First-principles data

- In$_{2}$Au$_{4}$Ba (No. 140), 197Au Mössbauer spectrum: r2SCAN meta-GGA quadrupole splitting (Au) -1.68 mm/s, field gradient Vzz (Au) -14.1 ×10²¹ V/m², field gradient's asymmetry (Au) 0.88
- AlGaMgTe$_{2}$Se$_{2}$ (No. 5): r2SCAN+rVV10 rms displacement at 298 K (Se, a) 0.106 Å, rms displacement at 298 K (Se, b) 0.113 Å, rms displacement at 298 K (Se, c) 0.113 Å
- Ag3Mn2Cl8 (C2/m): r2SCAN+U+rVV10 magnetisation 0.36 T, spin polarisation at Fermi level 100 %
- GaFeDy$_{3}$S$_{7}$ (No. 173): r2SCAN meta-GGA net moment without 4f moments 0.00 μB per formula unit
- Mn$_{2}$SrAs$_{2}$ (No. 139): r2SCAN meta-GGA Neel temperature 390 K, mean field temperature 984 K, magnon bandwidth 115 meV, slowest magnon speed 27 km/s; vs experimental value: Mn2SrAs2 (P-3m1): Néel temperature = 120 K (by heat capacity, on a single crystal)
- CoBa$_{2}$SbO$_{6}$ (No. 12): r2SCAN+U field gradient Vzz (Sb) 5.01 ×10²¹ V/m², field gradient's asymmetry (Sb) 0.21, quadrupole coupling size (Sb) 65.7 MHz, highest NQR line (Sb) 19.6 MHz
- Al$_{4}$Co$_{5}$Fe (No. 123): r2SCAN + spin-orbit coupling magnetic anisotropy constant -0.16 MJ/m³, magnetic anisotropy energy -0.038 meV per magnetic atom
- ZrCe$_{3}$K$_{3}$S$_{8}$ (No. 166): r2SCAN+rVV10 shifted to the HSE06 gap refractive index at long wavelengths 2.05, electronic permittivity 4.19, refractive index at 589 nm 2.12, birefringence at long wavelengths 0.152, birefringence at 589 nm 0.186, onset of direct absorption at 1 per μm 2.74 eV
- AuAg$_{6}$Mg (No. 123): r2SCAN meta-GGA field gradient Vzz (Au) 4.45 ×10²¹ V/m², field gradient's asymmetry (Au) 0.00
- IrTaTe$_{4}$ (No. 8): r2SCAN+rVV10 field gradient Vzz (Ir) 13.4 ×10²¹ V/m², field gradient's asymmetry (Ir) 0.27, quadrupole coupling size (Ir) 265 MHz, highest NQR line (Ir) 134 MHz
- TiBiSbO$_{6}$ (No. 163), temp. 300 K: r2SCAN meta-GGA lattice thermal conductivity within one 100 nm grain (a) 2.0 W/(m K), lattice thermal conductivity within one 100 nm grain (b) 2.0 W/(m K), lattice thermal conductivity within one 100 nm grain (c) 1.8 W/(m K)
- Sc2W3O12 (Pbcn), Sc on W's site, site 8d at 0.14 0.4 0.38: r2SCAN with HSE06 band edges (remark: further charges may be stable) transition level above valence band (+3/+2) 0.36 eV, transition level below conduction band (+3/+2) 5.39 eV